DFT (r2SCAN) predicts that La2 Lu2 O9 Y2 [P3m1] (-1.2% axial strain in the [0001] direction) has a volume of 14.1 Å³ per atom.
PET-OMat-S (machine-learned potential) gives Cd2 Mg1 Mo1 O6 [I4/m] a volume of 11.9 Å³ per atom.
PET-OMat-S+D3(BJ) (machine-learned potential) gives LiSrTiH6 [F-43m] (-2% uniaxial strain along [111]) a volume of 11.9 Å³ per atom.
PET-OMat-S (machine-learned potential) gives H1 Ta1 V1 [Cm] (biaxial ε_∥ = -3%, (001) plane) a volume of 11.2 Å³ per atom.
SevenNet-0 (machine-learned potential) gives rocksalt rubidium fluoride [Fm-3m] a volume of 23.5 Å³ per atom. In the lab, it shows a volume of 22.43 Å³/atom (diffraction).
MACE-MPA-0 (machine-learned potential) gives Ge1 O8 Si2 Sn1 [Pm] (under 7.5 GPa pressure) a volume of 9.3 Å³ per atom.
DFT (r2SCAN) predicts that Ge1 Si4 Sn3 [Cm] has a volume of 25.6 Å³ per atom.
DFT (PBE) predicts that O6 Ru1 Sr2 Zr1 [Pmna] has a volume of 13.3 Å³ per atom.
DFT (PBE) predicts that C1 O6 Sn2 [C222] has a volume of 16.7 Å³ per atom.
DFT (PBE) predicts that Ba3ZrNbSnO9 [Amm2] has a volume of 14.7 Å³ per atom.
PET-OMat-S (machine-learned potential) predicts that C3 Cr1 N3 Ta5 [Imm2] has a volume of 11.5 Å³ per atom.
GFN1-xTB (tight binding) gives Al2 As5 Ga3 [R3m] a volume of 23.1 Å³ per atom.
PET-MAD-S 1.6 (machine-learned potential) predicts that C2 Si1 Ti1 [P3m1] (under 12 GPa pressure) has a volume of 11.0 Å³ per atom.
DFT (PBEsol) gives As1 In4 Sb3 [Amm2] a volume of 33.0 Å³ per atom.
DFT (PBE) gives GeSi3 [P3m1] a volume of 21.2 Å³ per atom.
DFT (PBEsol) gives In1 N2 Sc1 [Cm] a volume of 11.9 Å³ per atom.
DFT (PBEsol) predicts that 4H-zinc sulphide (initially P63mc) has a volume of 19.2 Å³ per atom. When it is measured, the volume is 19.81 Å³/atom (4-layer polytype, diffraction).
MACE-MPA-0 (machine-learned potential) gives B4 Os1 Ru1 [Pmm2] (biaxial ε_∥ = +1%, (001) plane) a volume of 9.1 Å³ per atom.
DFT (PBEsol) gives BaSrTi2O6 (BST50) [Fm-3m] (biaxial ε_∥ = -1%, (111) plane) a volume of 12.1 Å³ per atom.
TPSS gives hcp Sn [P63/mmc] (started as hcp) a volume of 26.9 Å³ per atom. In experiments on Sn (I41/amd), the volume is 27.05 Å³/atom (diffraction).
rigid-ion Morse (force field) gives SnSiO4 [P21/c] (at 5 GPa) a volume of 9.9 Å³ per atom.
PET-OMAD-S (machine-learned potential) gives anatase TiO2 [I41/amd] (at 8 GPa) a volume of 10.8 Å³ per atom. Experiment gives TiO2 (I41/amd) at ambient pressure a volume of 11.37 Å³/atom (298 K, diffraction).
DFT (PBEsol) predicts that Co1 Mn2 Ni12 Pd1 [I4/mmm] has a volume of 10.9 Å³ per atom.
PET-OMAD-S (machine-learned potential) gives Al1 As4 Ga3 [Pm] a volume of 22.8 Å³ per atom.